Calculated properties

We ran HSE06 hybrid DFT on thortveitite-type In2Si2O7 (-1% uniaxial strain along [001]) (remark: without LO-TO splitting) and found that its highest Γ-point phonon frequency is 1161 cm⁻¹. Experiment gives unstrained In2Si2O7 (C2/m) a highest zone-centre phonon of 1175 cm⁻¹ (infrared spectroscopy).
When tetragonal MgSr2BaO (space group P4/mmm) is calculated with r2SCAN meta-GGA (remark: without LO-TO splitting), the highest Γ-point phonon frequency is 206 cm⁻¹.
When monoclinic ordered In0.5Ga0.5As0.25P0.5Sb0.25 (space group P2) (+2% biaxial strain in the (100) plane) is calculated with r2SCAN meta-GGA (remark: without LO-TO splitting), the highest Γ-point phonon frequency is 305 cm⁻¹.
We ran DFT (PBEsol) on β-PbO2 (space group P4_2/mnm) (-1.5% uniaxial strain along [100]) (remark: without LO-TO splitting) and found that its highest Γ-point phonon frequency is 618 cm⁻¹. Experiment gives unstrained PbO2 (P42/mnm) a highest zone-centre phonon of 653 cm⁻¹ (Raman).
We ran DFT-LDA on orthorhombic CClN (space group Pmmn) (at 3 GPa) (remark: without LO-TO splitting) and found that its highest Γ-point phonon frequency is 2248 cm⁻¹. As measured, CClN (Pmmn) at ambient pressure has a highest zone-centre phonon of 2210 cm⁻¹ (polycrystal, 78 K, Raman).
When tetragonal Ga2Ru3Ta (space group P4/mmm) is calculated with DFT (PBEsol) (remark: without LO-TO splitting), the highest Γ-point phonon frequency is 256 cm⁻¹.
We ran SevenNet-0 (machine-learned potential) on monoclinic Ta4CN (space group C2/m) (remark: without LO-TO splitting) and found that its highest Γ-point phonon frequency is 607 cm⁻¹.
We ran r2SCAN meta-GGA on monoclinic Pb3MgSeSTe2 (space group Pm) (remark: without LO-TO splitting) and found that its highest Γ-point phonon frequency is 277 cm⁻¹.
We ran DFT (PBEsol) on cubic Ga4InMgSe8 (space group F-43m) (remark: without LO-TO splitting) and found that its highest Γ-point phonon frequency is 277 cm⁻¹.
When monoclinic AuTlI2 (space group C2/m) is calculated with DFT (PBEsol) (remark: without LO-TO splitting), the highest Γ-point phonon frequency is 200 cm⁻¹.
We ran DFT (PBEsol) on hexagonal SnPtLa (space group P-6m2) (-1.2% biaxial strain in the (11-20) plane) (remark: without LO-TO splitting) and found that its highest Γ-point phonon frequency is 179 cm⁻¹.
We ran r2SCAN meta-GGA on orthorhombic CaCu2GeS2Te2 (space group Fmm2) (remark: without LO-TO splitting) and found that its highest Γ-point phonon frequency is 364 cm⁻¹.
When cubic AlIrHfSr (space group F-43m) is calculated with BEEF-vdW (remark: without LO-TO splitting), the highest Γ-point phonon frequency is 263 cm⁻¹.
When monoclinic Al2GaN2As (space group P2_1) is calculated with PET-OMAD-S (machine-learned potential) (remark: without LO-TO splitting), the highest Γ-point phonon frequency is 650 cm⁻¹.
We ran DFT (PBEsol) on CaAl (space group Cmcm) (remark: without LO-TO splitting) and found that its highest Γ-point phonon frequency is 308 cm⁻¹.
We ran r2SCAN meta-GGA on rhombohedral ordered ScSe0.5Te0.5 (space group R-3m) (remark: without LO-TO splitting) and found that its highest Γ-point phonon frequency is 245 cm⁻¹.
When BaPAs (space group P21/m) is calculated with HSE06 hybrid DFT (remark: without LO-TO splitting), the highest Γ-point phonon frequency is 410 cm⁻¹.
When cubic Zn2AuTa (space group Fm-3m) is calculated with DFT (PBEsol) (remark: without LO-TO splitting), the highest Γ-point phonon frequency is 191 cm⁻¹.
We ran PET-MAD-S 1.6 (machine-learned potential) on orthorhombic AlHf2Si2 (space group Immm) (remark: without LO-TO splitting) and found that its highest Γ-point phonon frequency is 454 cm⁻¹.
We ran r2SCAN meta-GGA on Lu2Al2GaN5 (space group R-3m) (-3.6% uniaxial strain along [1-100]) (remark: without LO-TO splitting) and found that its highest Γ-point phonon frequency is 751 cm⁻¹.
When tetragonal PtK2F4Cl2 (space group I4/mmm) is calculated with r2SCAN meta-GGA (remark: without LO-TO splitting), the highest Γ-point phonon frequency is 572 cm⁻¹.
We ran HSE06 hybrid DFT on tetragonal Zn2BeMnO4 (space group I-42m) (remark: without LO-TO splitting) and found that its highest Γ-point phonon frequency is 658 cm⁻¹.
When Cu2CdSiS2Se2 (space group Fmm2) (at 1 GPa) is calculated with SevenNet-l3i5 (machine-learned potential) (remark: without LO-TO splitting), the highest Γ-point phonon frequency is 450 cm⁻¹.
When MgAlGaSnAs4 (space group I-4) (at 3 GPa) is calculated with r2SCAN meta-GGA (remark: without LO-TO splitting), the highest Γ-point phonon frequency is 353 cm⁻¹.